W2MoSiC4 (No. 156) (-3% equibiaxial strain in (0001)) was studied in PET-OMat-S (machine-learned potential), where its strain energy Es equals 21.70 meV/atom and its average of the two in-plane principal stresses (tension taken as positive) equals -10.07 GPa.

TlSeS (P21/c) (at 1.5 GPa) was studied in rev-vdW-DF2, where its average electron effective mass equals 0.63 m₀.

Within PBEsol+DMFT, AgTlMnTe2 (No. 22) is found to have a largest paramagnetic-state d-shell local moment at long times of 4.719 Bohr magnetons and a highest instantaneous on-site magnetic moment of the d electrons of 4.750 Bohr magnetons.

Within DFT-r2SCAN, Ba3Mg6Pt3Ag2Au (No. 42) is found to have a mean atomic volume of 24.3 Å³ per atom.

EuAgAl3 (No. 107) was studied in DFT-PBEsol, where its ΔHf equals -0.36 eV atom⁻¹.

Ba2ZrO2Se2 (No. 139) (at the lattice parameters of Sr2ZrO2Se2) was studied in DFT-r2SCAN, where its compression modulus equals 107 GPa.

LaMnSiN (No. 129) (under uniaxial strain of -3.6% in the [001] direction, other dimensions fixed) was studied in DFT (LDA), where its strain energy Es equals 20.42 meV/atom and its uniaxial tensile stress (negative in compression) equals -12.71 GPa.

chalcopyrite CuAlTe2 (+1.5% equibiaxial strain in (001)) was studied in PET-OMAD-S (machine-learned potential), where its mean atomic volume equals 27.3 Å³ per atom.

Within DFT-PBEsol, YC2 (No. 15) is found to have a mean atomic volume of 13.6 Å³ per atom. In the lab, YC2 (I4/mmm) shows a volume of 13.95 Å³/atom (diffraction).

Nb5Pb (No. 65) (+0.5% equibiaxial strain in (010)) was studied in DFT-r2SCAN, where its mean atomic volume equals 19.0 Å³ per atom.

SrFe2Se4 (No. 87) (+2.4% equibiaxial strain in (001)) was studied in PBEsol+SOC, where its N(E) within ~0.2 eV of EF equals 0.716 states/eV per atom, its highest spin magnetic moment among all atomic sites equals 0.577 Bohr magnetons and its largest magnitude of the atomic orbital moment μL equals 0.059 Bohr magnetons.

Within AM05, Mn3Ni (No. 223) is found to have a N(E) within ~0.2 eV of EF of 1.357 states/eV per atom.